First-principles data

At the PBEsol level, Mg2GeO2Te2 (Cm) shows a mass density of 4.766 g/cc, an average nearest-neighbor distance of 2.098 Å, a unit-cell parameter a of 10.88 Å, a unit cell dimension b of 8.119 Å, a c of 6.464 Å and an interaxial angle β in the conventional cell of 94.55 degrees.
At the PBEsol level, HfNbO6Sr2 (P4/mmm) shows a mass density of 6.732 g/cc, an average nearest-neighbor distance of 2.190 Å, a unit-cell parameter a of 4.056 Å, a c of 8.136 Å and a mean distance between the niobium site and the 6 closest atoms of 2.022 Å.
According to LDA, C8Si7Zr (P3m1) has a mass density of 3.671 g/cc, an average nearest-neighbor distance of 1.898 Å, a unit-cell parameter a of 3.111 Å, a c of 20.72 Å and a mean distance between the zirconium site and the 4 closest atoms of 2.110 Å.
In experiments on GeSe (R3m), c = 10.01 Å (powder XRD). In experiments on GeSe (orthorhombic, Pnma), the density is 5.6 g/cm³ (298 K). According to PBE, rhombohedral GeSe (R3m) has a mass density of 5.319 g/cc, an average nearest-neighbor distance of 2.673 Å, a unit-cell parameter a of 3.975 Å, a c of 10.38 Å and a mean distance between the selenium site and the 3 closest atoms of 2.673 Å.
According to r²SCAN, Co3NiSi8 (Pm-3m) (uniaxial [110] strain of +2%) has a mass density of 5.030 g/cc, an average nearest-neighbor distance of 2.299 Å, a minimum first-shell distance around Co of 2.296 Å, a longest Co bond length in the first coordination shell of 2.312 Å and an average transverse strain of -0.606 %.
According to PBEsol, CdSSe4 (Pmn2_1) has a mass density of 3.904 g/cc, an average nearest-neighbor distance of 2.354 Å, a unit-cell parameter a of 7.586 Å, a unit cell dimension b of 7.406 Å, a c of 6.970 Å and a mean radius of the first coordination shell around the selenium site of 2.327 Å.
Experimentally, Al (Fm-3m) has a density of 2698 kg/m³ (293 K) and a = 4.04 Å (fcc, 298 K). At the PBE level, Al shows a mass density of 2.718 g/cc, an average nearest-neighbor distance of 2.857 Å, a unit-cell parameter a of 4.040 Å and a mean distance between the aluminum site and the 12 closest atoms of 2.857 Å.
According to PBEsol, LaLiH2F2 (R3m) (at 8 GPa) has a mass density of 4.854 g/cc, an average nearest-neighbor distance of 1.974 Å and a mean radius of the first coordination shell around the lanthanum site of 2.195 Å.
According to rev-vdW-DF2, Br2Cr2IP (Pmm2) (AFM stacking of FM (110) layers) has a mass density of 4.908 g/cc and an average nearest-neighbor distance of 2.494 Å.
According to PBE, Co4Si10V (I4/mmm) has a mass density of 4.695 g/cc, an average nearest-neighbor distance of 2.330 Å, a unit-cell parameter a of 3.690 Å, a c of 29.48 Å and a mean distance between the vanadium site and the 8 closest atoms of 2.574 Å.
At the PBEsol level, Al4Ni3Rh (P4/mmm) shows a mass density of 6.632 g/cc, an average nearest-neighbor distance of 2.494 Å, a unit-cell parameter a of 2.897 Å, a c of 11.55 Å and a mean distance between the rhodium site and the 14 closest atoms of 2.710 Å.
At the PBEsol level, TiTa5C6 (P-3m1) shows a mass density of 13.12 g/cc, an average nearest-neighbor distance of 2.207 Å, a unit-cell parameter a of 3.129 Å, a c of 15.29 Å and a mean distance between the titanium site and the 6 closest atoms of 2.187 Å.
At the PBEsol level, S5TaV (C2/m) shows a mass density of 3.021 g/cc, an average nearest-neighbor distance of 2.239 Å, a unit-cell parameter a of 12.65 Å, a unit cell dimension b of 6.212 Å, a c of 12.60 Å and an interaxial angle β in the conventional cell of 119.5 degrees.
As measured, Cs (Im-3m) has a density of 1.873 g/cm³ (bcc, 293.2 K) and a = 6.06 Å (bcc). According to PBEsol, bcc Cs has a mass density of 2.032 g/cc, an average nearest-neighbor distance of 5.206 Å, a unit-cell parameter a of 6.012 Å and a mean distance between the cesium site and the 8 closest atoms of 5.206 Å.
At the PBEsol level, MgO6V2 (C2/m) (P = 8 GPa) shows a mass density of 4.015 g/cc, an average nearest-neighbor distance of 1.740 Å, a minimum first-shell distance around V of 1.672 Å, a longest V bond length in the first coordination shell of 2.098 Å and a dilatation ΔV/V of -22.39 %.
According to rev-vdW-DF2, InGaSbI (P3m1) has a mass density of 4.912 g/cc, an average nearest-neighbor distance of 2.896 Å, a unit-cell parameter a of 4.167 Å, a c of 19.48 Å and a mean distance between the iodine site and the 3 closest atoms of 3.068 Å.
At the PBE level, LuZnTlC2 (P-4m2) shows a mass density of 8.468 g/cc, an average nearest-neighbor distance of 2.365 Å, a unit-cell parameter a of 4.056 Å, a c of 5.588 Å and a mean distance between the lutetium site and the 4 closest atoms of 2.289 Å.
According to PBEsol, Cs2H6MnTl (Fm-3m) has a mass density of 5.379 g/cc, an average nearest-neighbor distance of 2.092 Å, a unit-cell parameter a of 8.688 Å and a mean radius of the first coordination shell around the hydrogen site of 1.728 Å.
According to PBE+D3(BJ), HfSSe3Ta (P3m1) has a mass density of 7.980 g/cc, an average nearest-neighbor distance of 2.587 Å, a unit-cell parameter a of 3.545 Å, a c of 12.02 Å and a mean distance between the tantalum site and the 6 closest atoms of 2.559 Å.
At the r²SCAN level, Ba2SnPbO6 (P4/mmm) shows a mass density of 7.740 g/cc, an average nearest-neighbor distance of 2.252 Å, a unit-cell parameter a of 4.210 Å, a c of 8.433 Å and a mean distance between the tin site and the 6 closest atoms of 2.082 Å.
In the lab, CCaO3 (R-3c) shows a density of 2.7 g/cm³ (298 K). According to PBE, CCaO3 (R3m) has a mass density of 2.784 g/cc, an average nearest-neighbor distance of 1.515 Å, a unit-cell parameter a of 5.021 Å, a c of 8.204 Å and a mean distance between the calcium site and the 9 closest atoms of 2.592 Å.
According to PBE+D3(BJ), GeS3SeTi (P3m1) has a mass density of 4.178 g/cc, an average nearest-neighbor distance of 2.433 Å, a unit-cell parameter a of 3.416 Å, a c of 11.63 Å and a mean distance between the titanium site and the 6 closest atoms of 2.479 Å.
Experiment gives CdO3Sn (R-3) a = 5.453, c = 14.96 Å (ilmenite, 298 K). Experiment gives CdO3Sn (perovskite type, Pnma) a density of 7.615 g/cm³ (X-ray cell volume). According to PBEsol, ilmenite CdO3Sn (R-3) has a mass density of 7.173 g/cc, a unit-cell parameter a of 5.475 Å, a c of 14.94 Å and a mean distance between the cadmium site and the 6 closest atoms of 2.335 Å.
According to rev-vdW-DF2, BiCuHN (R3m) has a mass density of 8.630 g/cc, an average nearest-neighbor distance of 2.108 Å, a unit-cell parameter a of 3.240 Å, a c of 18.26 Å and a mean distance between the copper site and the 3 closest atoms of 1.925 Å.